First-principles data

HSE06 predicts that orthorhombic LaTaO₄ (under biaxial strain of -3% in the (100) plane) (remark: without LO-TO splitting) has a top zone-centre optical mode of 870 cm^-1. Experiment gives unstrained LaTaO4 (P21/c) a highest zone-centre phonon of 832 cm⁻¹ (polycrystal, 97.5% dense, infrared reflectivity fit).

r2SCAN predicts that the beryllium zinc cadmium telluride Be₂ZnCdTe₄ (Pm) (remark: without LO-TO splitting) has a top zone-centre optical mode of 471 cm^-1.

rVV10 gives the lithium iodide LiI (P-3m1) (-0.5% uniaxial strain parallel to [1-100]) (remark: without LO-TO splitting) a top zone-centre optical mode of 291 cm^-1. In experiments on LiI (Fm-3m), the highest zone-centre phonon is 144 cm⁻¹ (film, far-infrared transmission).

PBEsol predicts that Pb2CdSn3S6 (C2/m) (remark: without LO-TO splitting) has a top zone-centre optical mode of 245 cm^-1.

PET-OMat-S (machine-learned potential) predicts that CoNi₇ intermetallic (Fm-3m) (in the CoIr₇ lattice) (remark: without LO-TO splitting) has a top zone-centre optical mode of 121 cm^-1.

PBEsol gives HfTa2N (P4/nmm) (at 2 GPa) (remark: without LO-TO splitting) a top zone-centre optical mode of 585 cm^-1.

r2SCAN predicts that In2BNAs2 (Cm) (on the lattice of In2BNP2) (remark: without LO-TO splitting) has a top zone-centre optical mode of 1005 cm^-1.

HSE06 predicts that the cesium tin hydride Cs₂SnH₆ (P-3m1) (remark: without LO-TO splitting) has a top zone-centre optical mode of 1585 cm^-1.

PBEsol gives KNaMg2As2 (P4mm) (remark: without LO-TO splitting) a top zone-centre optical mode of 301 cm^-1.

r2SCAN gives Sc₂Ru₃Pt intermetallic (R-3m) (remark: without LO-TO splitting) a top zone-centre optical mode of 296 cm^-1.

EAM (force field) predicts that Zr₆PtAg intermetallic (Pm-3) (remark: without LO-TO splitting) has a top zone-centre optical mode of 290 cm^-1.

PBEsol gives SrY₃Zn₂ intermetallic (P4/mmm) (remark: without LO-TO splitting) a top zone-centre optical mode of 147 cm^-1.